DFT results

Formula	Symmetry	Case	Functional	Remark	Result	experiment
In4As3P	P-43m	-	GFN1-xTB (tight binding)	-	lowest ω_opt(Γ) (< 0 if imaginary) 17.87 cm^-1	-
2H-indium(III) arsenide	-	-	DFT (PBE)	doubtful	crystallographic density D_x 5.314 g/cm^3	InAs (cubic, F-43m): density = 5.67 g/cm³ (298 K)
orthorhombic La-123	-	-	DFT (r2SCAN)	-	cell parameter a 3.881 Å; cell parameter along the b axis 3.926 Å; lattice parameter c 11.76 Å; crystallographic density D_x 6.638 g/cm^3; mean nearest-neighbor separation 2.105 Å; shortest La nearest-neighbour distance 2.499 Å	a = 3.897, b = 3.934, c = 11.791 Å (X-ray powder diffraction, on the paper's own axes)
Mo3B	Cmcm	-	DFT (r2SCAN)	doubtful: it includes the strain energy of another functional's geometry	E_form -0.18 eV atom⁻¹	-
rhombohedral BaTiO3	R3m	-	MACE-MPA-0+D3(BJ) (machine-learned potential)	-	energy difference ΔE with respect to the P4mm phase -2.35 meV atom⁻¹	-
copper chromium disulfide	R3m	-	PW91	-	net spin moment 0.75 μ_B/atom	-
TaSbO5	P2/m	-	DFT (PBE)	-	shortest O nearest-neighbour distance 1.898 Å; d_max from O to its first coordination shell 2.215 Å	-
TaNbMoP3	Amm2	-	DFT (PBEsol)	-	E_form -0.96 eV atom⁻¹	-
WMoS4	P-6m2	+1% uniaxial strain along [1-100]	GFN1-xTB (tight binding)	doubtful: it relaxed to a cell whose proportions differ from the given one's by over 8%	strain energy per atom 0.888 meV atom⁻¹; uniaxial stress σ (positive in tension) 1.620 GPa	-
BiSbSeTe2	Cm	-	hybrid DFT (HSE06)	doubtful: the step to a band edge, which was taken from another method's bands, may not hold here	theoretical band gap 0.00 eV	-
CdSn5O6	-	free-standing 2D crystal	PBE+D3(BJ)+U	doubtful	IP 4.79 eV	-
cubic perovskite SrNbO3	Pm-3m	-1.2% biaxial strain in the (001) plane	WC	doubtful: the k-mesh, or the interpolation on it, may be too coarse	Fermi-level density of states 0.247 states/eV per atom	-
cuprite (copper(I) oxide)	-	+1.5% uniaxial strain along [111]	DFT (PBEsol)	-	strain energy per atom 0.023 meV atom⁻¹; uniaxial stress σ (positive in tension) 0.092 GPa	-
RbO3Br	R3m	on the lattice of CsO3Br	DFT (PBEsol)	doubtful	hole effective mass (harmonic mean over directions) 4.663 m_0	-
Cu2GaInO4	P-3m1	-	hybrid DFT (HSE06)	-	theoretical E_g^dir 3.011 eV	-
silver gallium oxide	I-42d	-	MACE-MPA-0 (machine-learned potential)	-	compression modulus 91 GPa	AgGaO2 (delafossite, R-3m): bulk modulus = 172 GPa (powder, high-pressure X-ray diffraction)